DFT results

intermetallic AuCuIn4 in P4/mmm; PBEsol; volume 21.9 Å³ per atom
zirconium tin germanide Zr2SnGe in Pmc2_1; PET-OMat-S (machine-learned potential); volume 21.2 Å³ per atom
MoPt2Si2Ge in Pmc21; SevenNet-0 (machine-learned potential); volume 15.5 Å³ per atom
intermetallic ScPd5Ag2 in I4/mmm; PBEsol; volume 15.5 Å³ per atom
LaPSe in Pnma; PET-OMAD-S+D3(BJ) (machine-learned potential); volume 23.3 Å³ per atom
Zn5S4Te in I-4; MACE-MPA-0 (machine-learned potential); volume 21.8 Å³ per atom
cesium rubidium gold chloride CsRbAuCl in R3m; PET-OMAD-S (machine-learned potential); volume 40.2 Å³ per atom
calcium titanium tungsten oxide CaTi2WO8 in C2/m; MACE-MPA-0 (machine-learned potential); volume 12.8 Å³ per atom
intermetallic Mn3Fe2Co3 in Pmm2; PBEsol (remark: doubtful); volume 10.0 Å³ per atom
yttrium gold germanide YAuGe in Cmc2_1; r²SCAN; volume 20.9 Å³ per atom [lab value: YAuGe (P63mc): volume = 20.52 Å³/atom (diffraction)]
intermetallic TiV3 in Cmcm; PBEsol; volume 13.8 Å³ per atom
indium sulfide in Cmc2_1; PET-OMat-S+D3(BJ) (machine-learned potential); volume 23.7 Å³ per atom [lab value: In2S3 (R-3c): volume = 21.83 Å³/atom (diffraction)]
HgPbSSe in P2/m; HSE06; volume 35.7 Å³ per atom
intermetallic Ti3Ag in P4/nmm; PET-OMAD-S (machine-learned potential); volume 16.6 Å³ per atom [lab value: Ti3Ag (P4/mmm): volume = 17.31 Å³/atom (diffraction)]
Ta2Se3S3 in Pm; r²SCAN+D3(BJ); volume 20.2 Å³ per atom
intermetallic IrCo4Al5 in P4/mmm; PBEsol; volume 11.7 Å³ per atom